Calculated properties

r2SCAN gives Pd₂Pt₂Ni₄SiGe₃ in Pm a volume of 13.3 Å³ per atom.

PBEsol gives TlMnCl3 in Pnma a volume of 24.1 Å³ per atom.

PET-OMat-S (machine-learned potential) predicts that TiCo₂Al₂ in R3m has a volume of 13.4 Å³ per atom.

SevenNet-l3i5 (machine-learned potential) predicts that Zn₂OSe in I4̄2d has a volume of 17.3 Å³ per atom.

HSE06 predicts that Ru₂BiPb₃ in C2/m has a volume of 25.2 Å³ per atom.

HSE06 predicts that Ti2V2Cu in Fmmm has a volume of 14.4 Å³ per atom.

HSE06+D3(BJ) predicts that Mo3WReS9Te in Cm has a volume of 17.4 Å³ per atom.

PET-OMAD-S (machine-learned potential) predicts that IrZnGa in P-62m has a volume of 14.4 Å³ per atom.

PBEsol gives Fe3NiN in Pm-3m a volume of 10.2 Å³ per atom.

r2SCAN gives Ta₅Ni₈ in R3̄m a volume of 13.3 Å³ per atom.

r2SCAN+rVV10 gives ScNi2Sb in P63/mmc a volume of 15.5 Å³ per atom.

PBEsol predicts that MnFe₃PtNi₃ in P4mm has a volume of 11.7 Å³ per atom.

r2SCAN+SOC predicts that BaZn₂Sb₂ in P3̄m1 has a volume of 29.1 Å³ per atom.

MACE-MPA-0 (machine-learned potential) predicts that MgBeCd₄Zn₂Te₈ in Cm has a volume of 32.8 Å³ per atom.

PBEsol gives GaNbO₄ in Pnc2 a volume of 10.6 Å³ per atom. In the lab, GaNbO4 (C2) shows a volume of 12.59 Å³/atom (diffraction).

rVV10 gives SbSeCl in P3m1 a volume of 28.6 Å³ per atom.

PET-OMat-S (machine-learned potential) predicts that Fe₄Ni₃ in R3m has a volume of 11.2 Å³ per atom.

r2SCAN predicts that CoRh₃Sb₈ in P1 has a volume of 21.6 Å³ per atom.

LDA predicts that RuNi₂Cu in P4/mmm has a volume of 11.1 Å³ per atom.

PBEsol predicts that GdAgSi in P6̄2m has a volume of 19.7 Å³ per atom.

r2SCAN gives Ga₆NSb₂PAs₂ in Pm a volume of 22.1 Å³ per atom.

PET-OMat-S (machine-learned potential) gives Ge₅Sb₃ in Pm3̄m a volume of 23.5 Å³ per atom.

PBEsol gives Cs₃KNa₂As₂ in C2/m a volume of 41.7 Å³ per atom.

vdW-DF-C09 predicts that Tl₂LiAgIBrCl₂ in Pmm2 has a volume of 28.7 Å³ per atom.

r2SCAN predicts that EuIn4 in C2/m has a volume of 27.9 Å³ per atom. In the lab, EuIn4 (C2/m) shows a volume of 27.29 Å³/atom (diffraction).

MACE-MPA-0+D3(BJ) (machine-learned potential) predicts that Mg₃Al₂SiO₈ in Cm has a volume of 10.1 Å³ per atom.

r2SCAN gives Ca3PdIn3Ge2 in P-62m a volume of 23.0 Å³ per atom.

WC gives Cs₂CaCl₄ in I4/mmm a volume of 34.4 Å³ per atom.

PET-MAD-S 1.6 (machine-learned potential) gives WPt₄ in I4/m a volume of 15.2 Å³ per atom.

r2SCAN+D3(BJ) gives LuScCl₄Br₂ in C2 a volume of 28.6 Å³ per atom.

PBEsol gives RhCo4Pt3 in C2/m a volume of 12.8 Å³ per atom.

PET-OMat-S (machine-learned potential) gives MnCoGe in Pnma a volume of 12.9 Å³ per atom.